Calculated properties

## Ho$_2$CN$_2$O$_2$ (P$\bar{3}$m1, no. 164)
GGA-PBEsol results
atomic volume: 13.6 Å^3/atom

## LiCo$_2$SbSe$_4$ (I$\bar{4}$2m, no. 121)
GGA-PBEsol results
atomic volume: 21.7 Å^3/atom

## rubidium hexafluorouranate(IV) (P$\bar{6}$2m, no. 189)
GGA-PBEsol results
atomic volume: 16.5 Å^3/atom
experiment: Rb2UF6 (Cmcm): volume = 17.70 Å³/atom (diffraction)

## wurtzite-stannite Ag$_2$HgSnSe$_4$, +1% strain applied along the [001] axis
r²SCAN results
atomic volume: 28.3 Å^3/atom
experiment: unstrained Ag2HgSnSe4 (Pmn21): volume = 27.13 Å³/atom (diffraction)

## InAl$_2$C (indium aluminum carbide) (P6$_3$/mmc, no. 194), at 6 GPa
OFR2 results
atomic volume: 14.0 Å^3/atom

## BeHgZn3Se5 (C2), Imm2 order with 40% unlike pairs
r²SCAN results
atomic volume: 22.8 Å^3/atom

## Pd$_2$B (palladium boride) (Pnnm, no. 58), at 4 GPa
optPBE-vdW results
atomic volume: 12.8 Å^3/atom
experiment: Pd2B (Pnnm) at ambient pressure: volume = 12.47 Å³/atom (diffraction)

## cobalt digermanide (I4/mcm, no. 140)
PET-OMat-S (machine-learned potential) results
atomic volume: 14.2 Å^3/atom

## ordered Zr$_{0.5}$Ti$_{2.5}$S$_4$ (Cmmm, no. 65)
GFN1-xTB (tight binding) results
atomic volume: 17.3 Å^3/atom

## HgInGa4Se8 (P-42m)
GGA-PBEsol results
atomic volume: 25.7 Å^3/atom

## Mn$_5$Si$_2$Al (I4/mmm, no. 139)
r²SCAN results
atomic volume: 11.2 Å^3/atom

## HfPt$_6$Ag intermetallic (Cmmm, no. 65), P4/mmm ordered phase
MACE-MPA-0 (machine-learned potential) results
atomic volume: 16.2 Å^3/atom

## Ca$_2$Pt$_2$Hg intermetallic (Immm, no. 71)
vdW-DF3-opt2 results
atomic volume: 22.0 Å^3/atom

## vanadium digermanide (P6$_2$22, no. 180)
MACE-MPA-0 (machine-learned potential) results
atomic volume: 14.6 Å^3/atom

## C18H4Cl4N4S4 (P-1), at 1 GPa
HSE06+D3 results
atomic volume: 13.2 Å^3/atom
experiment: C18H4Cl4N4S4 (P-1) at ambient pressure: volume = 13.47 Å³/atom (93 K, diffraction)

## Sc3CoAg2 (Cmmm), +2.4% biaxial strain in the (001) plane
PET-OMat-S (machine-learned potential) results
atomic volume: 18.9 Å^3/atom